rubidium gold iodide (Rb₃AuI₂) (space group Immm, No. 71)
functional: vdW-DF2
V/N: 49.1 Å3/atom

CaMnSe₂O₈ (space group C2/m, No. 12)
functional: CHGNet 0.3.0 (machine-learned potential)
V/N: 14.9 Å3/atom

niobium tungsten titanium carbide (NbW₃Ti₂C₃) (space group P3m1, No. 156)
functional: PBEsol
V/N: 12.6 Å3/atom

SrPdO3 (space group C2/m), -1% biaxial strain in the (010) plane
functional: r2SCAN
V/N: 13.4 Å3/atom

GaAl2N3 (space group Imm2), at 9 GPa
functional: r2SCAN
V/N: 10.3 Å3/atom

intermetallic V₃Ni₂ (space group I4/mmm, No. 139), +1% uniaxial strain along [001]
functional: BLYP
V/N: 12.8 Å3/atom

intermetallic Ba₂Bi₃ (space group Immm, No. 71), -1% biaxial strain in the (001) plane
functional: MACE-MPA-0 (machine-learned potential)
V/N: 39.1 Å3/atom
experimental value: unstrained Ba2Bi3 (Immm): volume 38.43 Å³/atom (293 K, diffraction)

ordered PbSe₀.₈Te₀.₂ (space group Immm, No. 71)
functional: rev-vdW-DF2
V/N: 31.7 Å3/atom